DFT results

1. Cd4SeS3 (space group P-43m): GGA-PBEsol lattice constant a 5.896 Å, density 5.061 g/cm3, ⟨dNN⟩ 2.543 Å
2. Mg2Cd2SeTe3 (space group R3m): GGA-PBE lattice constant a 4.570 Å, lattice parameter c 44.56 Å, density 4.545 g/cm3, ⟨dNN⟩ 2.749 Å
3. Pt3PdSi2 (space group Amm2): DFT-LDA N(E) within ~0.4 eV of EF 0.185 states/eV per atom
4. Zn3CS (space group P3m1): GGA-PBEsol enthalpy of formation 0.23 eV per atom
5. Zr2Sn3Se10 (space group C2/m): PBE+D3(BJ) enthalpy of formation -0.70 eV per atom
6. 1T-PtSe2: optB88-vdW (remark: doubtful: it relaxed to a cell whose proportions differ from the given one's by over 8%) V/N 21.8 A^3/atom [measured: volume 20.18 Å³/atom (diffraction)]
7. KLuHf2Se6 (space group Amm2): r²SCAN conduction-band effective mass 0.62 m0
8. pyrite-type PtSb2 (space group Pa-3): MACE-MPA-0 (machine-learned potential) V/N 23.4 A^3/atom [measured: volume 22.28 Å³/atom (diffraction)]
9. MoSSe, nanosheet, -0.75% in-plane uniaxial strain perpendicular to the shortest lattice vector: GGA-PBEsol (remark: doubtful) ionization potential 6.04 eV
10. SnGe (space group Pm): MACE-MPA-0 (machine-learned potential) V/N 28.8 A^3/atom
11. Y2SSe2 (space group P-6m2), (0001)-plane biaxial strain: +1%: GGA-PBEsol strain component in the direction normal to (0001) -0.169 %
12. NbWS4 (space group P-6m2), ε_biax = +1.5% in the (0001) plane, all other strains zero: PBE+D3(BJ) ⟨dNN⟩ 2.446 Å, minimum first-shell coordination distance d_min of Nb 2.459 Å, largest Nb–ligand distance in the first coordination shell 2.459 Å